First-principles data

PET-OMat-S+D3(BJ) (machine-learned potential) gives BiBr₃ [No. 182] an atomic volume of 33.4 A^3/atom. In the lab, BiBr3 (C2/m) shows a volume of 36.37 Å³/atom (diffraction).
SevenNet-0 (machine-learned potential) gives YAlN2 [P3m1] an atomic volume of 14.6 A^3/atom.
r2SCAN predicts that Heusler LiAg₂Sn has an atomic volume of 18.1 A^3/atom. Experiment gives it a volume of 17.90 Å³/atom (293 K, diffraction).
PBEsol gives MgCdZnO₃ [No. 8] (+3% uniaxial strain along [001]) an atomic volume of 13.2 A^3/atom.